First-principles data

HSE06 gives Hf substituting for Ti (site 1 of 2) in D024 TiPd3 (P63/mmc) (1 in 12) (remark: doubtful: it includes the strain energy of another functional's geometry) a substitution energy of -0.92 eV.
MACE-MPA-0 (machine-learned potential) gives Co2AgCu (I4/mmm, #139) a bulk modulus of 146 GPa.
r2SCAN gives S substituting for F (6-fold site) in CsNa2F3 (Immm) (1 in 15) (remark: doubtful: it relaxed to a cell whose proportions differ from the given one's by over 8%) a substitution energy of 5.37 eV.
r2SCAN gives Zn replacing Pt (site 3 of 4) in Pt9AlSn2 (P4/mmm, #123) (substituted fraction x = 1/36) a density of states within about 0.4 eV of the Fermi level of 0.340 states/eV per atom.
r2SCAN predicts that Fe substituting for Ir (4-fold site) in Mg2Ir5AlB2 (P4/mbm) (1 in 20) has a substitution energy of 0.83 eV.
HSE06+D3 predicts that a sheet of Re2SSe3 (P-1) (3 layers) has a mean distance to the nearest neighbour of 2.403 Å, a height between the outermost atoms of 16.24 Å and a mean spacing of the layers of 6.402 Å.
r2SCAN gives the (001) surface of Au5Cu4 (I4/mmm) (5.5 Å film) (remark: doubtful: the k-mesh, or the interpolation on it, may be too coarse) a work function of 4.68 eV.
SevenNet-l3i5 (machine-learned potential) gives Tl2CO3 (C2/m, #12) a volume of 20.5 Å³ per atom.
r²SCAN-L gives Ta3Pd2 (I4/mmm, #139) (remark: doubtful: it includes the strain energy of another functional's geometry) an energy of formation of -0.27 eV per atom.
HSE06 predicts that SrCaSnO4 (Cmcm) (remark: doubtful: the cell and its end members may not have kept one structure) has an energy of mixing from Sr2SnO4 and Ca2SnO4 in the I4/mmm structure of 9.943 meV/atom.
r2SCAN gives Mg replacing Sc in Sc4Os7Ge6 (Im-3m, #229) (substituted fraction x = 1/8) a substitution energy of 2.07 eV.
LDA gives the (100) Sc2ZrIn surface (I4/mmm, #139) (13.1 Å thick) a work function of 3.66 eV.
SevenNet-0 (machine-learned potential) gives S replacing O (next to 4 La) in La2Zr2O7 pyrochlore (substituted fraction x = 1/28) a substitution energy of 4.62 eV.
HSE06 gives the (0001) IrRh3Cu3 surface (P6_3/m, #176) (10.8 Å thick) a calculated band gap of 0.00 eV.
r2SCAN gives high-temperature hexagonal BaAl2O4 an energy of formation of -3.32 eV per atom. In experiments on BaAl2O4 (P63), the formation enthalpy is -2324 kJ/mol (298 K, Kubaschewski's thermochemical tables).
LDA gives Re replacing Nb in monoclinic wolframite ScNbO4 (doped with 25% rhenium) a net spin moment of the cell of 2.002 μB and a largest spin moment on one atom of 1.393 μB.